Benchmark for MoSi2-type Zr2Pd (I4/mmm)

Lattice constant a
- calculated, r2SCAN meta-GGA: 3.338 Å
- calculated, DFT (PBEsol): 3.315 Å
- lab: 3.309 Å (diffraction)

Volume
- calculated, r2SCAN-L: 20.19 Å³/atom
- calculated, MACE-MPA-0 (machine-learned potential): 20 Å³/atom
- calculated, optB86b-vdW: 19.74 Å³/atom
- calculated, BEEF-vdW: 20.4 Å³/atom
- calculated, r2SCAN+rVV10: 19.81 Å³/atom
- calculated, PET-OMat-S (machine-learned potential): 20.13 Å³/atom
- calculated, r2SCAN meta-GGA: 20.02 Å³/atom
- calculated, vdW-DF2: 21.49 Å³/atom
- calculated, DFT-LDA: 18.96 Å³/atom
- calculated, HSE06 hybrid DFT: 19.99 Å³/atom
- calculated, DFT (PBEsol): 19.41 Å³/atom
- calculated, optB88-vdW: 20.29 Å³/atom
- calculated, DFT (PBE): 20.2 Å³/atom
- calculated, PET-OMAD-S (machine-learned potential): 19.39 Å³/atom
- lab: 19.87 Å³/atom (diffraction)

Lattice constant c
- calculated, r2SCAN meta-GGA: 10.78 Å
- calculated, DFT (PBEsol): 10.61 Å
- lab: 10.894 Å (MoSi2 type)
- lab: 10.88 Å (C11b)
- lab: 10.892 Å (diffraction)
- lab: 10.916 Å (C11b)